Simulation summary

Task: estimate the r2SCAN+rVV10 result for CsSnF3 (Cmcm).
Answer: shear modulus 7 GPa and Young's modulus 20 GPa

Task: estimate the r2SCAN result for intermetallic LaYNi4 (No. 216).
Answer: shear modulus 39.2 GPa and Young's modulus 106 GPa

Q: What does r2SCAN+rVV10 give for chalcopyrite CdGeAs2?
A: The shear modulus is 31 GPa and the Young's modulus is 80 GPa.
Experiment gives it a shear modulus of 29.5 GPa and a Young's modulus of 74 GPa.

Task: estimate the r2SCAN+U result for UO3 (uranium oxide) (No. 223).
Answer: shear modulus 47.8 GPa and Young's modulus 136 GPa